A Bi vacancy in Ti₂Ir₂BiAs (space group Pm) (site 1a at 0.49 0 0.01, in the growth that favours it most) was studied in r2SCAN with HSE06 band edges, where its ΔEf(q = +3) with the Fermi energy at the VBM equals 3.90 eV, its ΔEf(q = +2) with the Fermi energy at the VBM equals 3.97 eV, its ΔEf(q = +1) with the Fermi energy at the VBM equals 3.39 eV, its ΔEf(q = 0) with the Fermi energy at the VBM equals 3.82 eV, its ΔEf(q = -1) with the Fermi energy at the VBM equals 4.43 eV and its ΔEf(q = -2) with the Fermi energy at the VBM equals 5.21 eV. Within DD-RSH-CAM, the H interstitial in AcSF (space group P4/nmm) is found to have a (+/−) level relative to the valence band maximum of 3.07 eV and a (+/−) level's depth below the conduction band minimum of 0.51 eV. Within DFT (r2SCAN), Ba₄Zr₃TiO₁₂ (space group I4mm) is found to have a V/N of 14.3 Å^3/atom. A Cd-on-Se antisite in ordered Mg₀.₄Cd₀.₆Se (space group I4̄m2) (site 2c at 0 0.5 0.25, in the growth that favours it most) was studied in r2SCAN+rVV10 with HSE06 band edges, where its ΔEf(q = +2) with the Fermi energy at the VBM equals -0.51 eV, its ΔEf(q = +1) with the Fermi energy at the VBM equals 0.92 eV, its ΔEf(q = 0) with the Fermi energy at the VBM equals 2.46 eV, its ΔEf(q = -1) with the Fermi energy at the VBM equals 4.80 eV and its ΔEf(q = -2) with the Fermi energy at the VBM equals 7.60 eV. NaPuBr₄ (space group C2/m) was studied in hybrid DFT (HSE06), where its theoretical band gap energy Eg of the free-standing monolayer equals 3.47 eV. Within r2SCAN with HSE06 band edges, Cl on S's site in Li4P2S6 (space group P-3m1) (site 6i at 0.23 0.77 0.24) is found to have an unpaired electron number in the q = +1 state of 0.00, an unpaired electron number in the q = 0 state of 1 and an unpaired electron number in the q = -1 state of 0.00. Hf on La's site next to interstitial H in hexagonal La2O3 (space group P-3m1) was studied in hybrid DFT (HSE06) (remark: a level of Hf_La–H_i(-2) may be missing; shallow levels aren't counted), where its minimum stable charge equals -2 e. Within hybrid DFT (HSE06), the (100) cubic SrTiO₃ surface (space group Pm3̄m) (terminated by SrO over TiO₂, from the bulk band edges) is found to have an IP of 4.34 eV. Measurements on SrTiO3 (cubic perovskite, Pm-3m) find an ionisation energy of 7.5 eV ((001) face, photoelectron spectroscopy). An O-for-S substitution in β-HgS (in the growth that favours it most) was studied in r2SCAN+rVV10 with HSE06 band edges, where its ΔEf(q = +2) with the Fermi energy at the VBM equals 1.14 eV, its ΔEf(q = 0) with the Fermi energy at the VBM equals 1.48 eV and its ΔEf(q = -1) with the Fermi energy at the VBM equals 2.78 eV. Sn on In's site in In2MoO4(TeO3)2 (space group P21/c) (site 4e at 0.18 0.74 0.13) was studied in r2SCAN+rVV10 with HSE06 band edges, where its (+/0) level relative to the valence band maximum equals 2.94 eV and its (+/0) level's depth below the conduction band minimum equals 0.98 eV. the (010) Sr₃CuIrO₆ surface (space group C2/c) (terminated by Sr₂O₂ over Sr, from the bulk band edges) was studied in DFT (r2SCAN), where its conduction band minimum below the vacuum level equals 2.14 eV. the (101̄0) ErNi₄B surface (space group P6/mmm) (terminated by NiB over 4 Ni) was studied in DFT (r2SCAN), where its WF equals 5.21 eV. the (112̄0) Te₂Se surface (space group R3m) (terminated by Te₂Se over Te₂Se, from the bulk band edges) was studied in hybrid DFT (HSE06), where its IP equals 5.24 eV. The (010) surface of Na3VF6 (space group P21/c) (ending in F over F) was studied in r2SCAN+U, where its γ_surf equals 0.53 J m-2. Within r2SCAN+rVV10, the (110) Mg₂SnSiAs₄ surface (space group I4̄) (terminated by MgSiAs₂ over As, from the bulk band edges) is found to have a conduction band minimum below the vacuum level of 3.90 eV. Within DFT (r2SCAN), the (112) Cu₂CoSnSe₄ surface (space group I4̄2m) (terminated by 2.5 Se (out of 3 Se) over Se, from the bulk band edges) is found to have an IP of 5.85 eV. Within r2SCAN with HSE06 band edges, interstitial O in tetragonal SrHfO₃ (space group I4/mcm) (remark: further charges may be stable; The perfect crystal gains by a distortion that a defect or a carrier set off in another calculation, so it is probably unstable at 0 K, and these numbers are for the undistorted form) is found to have a (0/2−) level relative to the valence band maximum of 2.48 eV and a (0/2−) level's depth below the conduction band minimum of 3.24 eV. A neutral Pd vacancy in half-Heusler ScPdBi (space group F4̄3m) (Pd-rich) was studied in DFT (r2SCAN), where its defect formation energy without geometry optimisation equals 1.74 eV and its change in total magnetization equals 0.0 μB. A F-for-Se substitution in ordered CdTe₀.₅Se₀.₅ (space group I4̄2d) (in the growth that favours it most) was studied in r2SCAN+rVV10 with HSE06 band edges, where its E_form (EF at midgap) equals 0.90 eV. A Li-for-Ca substitution in Sr₂CaO₃ (space group P3̄m1) was studied in r2SCAN with HSE06 band edges, where its PL band width W(300 K) for electron capture by the 0 state equals 0.57 eV. Within DFT (r2SCAN), the (101) Pr₂Ni₂Sn surface (space group Immm) (terminated by Pr over 2 Ni) is found to have a WF of 2.39 eV. Within DD-RSH-CAM, a F-for-Se substitution in BaLaAuTeSe₂ (space group Cmcm) is found to have a (+/−) level relative to the valence band maximum of 1.45 eV and a (+/−) level's depth below the conduction band minimum of 0.48 eV. A Se-for-Br substitution in Ba₂(BO₃)Br (space group P3̄m1) was studied in hybrid DFT (HSE06) (remark: further charges may be stable), where its (0/−) level relative to the valence band maximum equals 1.11 eV and its (0/−) level's depth below the conduction band minimum equals 3.77 eV. Interstitial Tb in zircon-type TbPO₄ (in the growth that favours it most) was studied in r2SCAN with HSE06 band edges (remark: further charges may be stable), where its ΔEf(q = +3) with the Fermi energy at the VBM equals -5.45 eV, its ΔEf(q = +2) with the Fermi energy at the VBM equals -1.28 eV, its ΔEf(q = +1) with the Fermi energy at the VBM equals 2.54 eV, its ΔEf(q = 0) with the Fermi energy at the VBM equals 7.85 eV, its ΔEf(q = -1) with the Fermi energy at the VBM equals 13.13 eV and its ΔEf(q = -2) with the Fermi energy at the VBM equals 20.14 eV.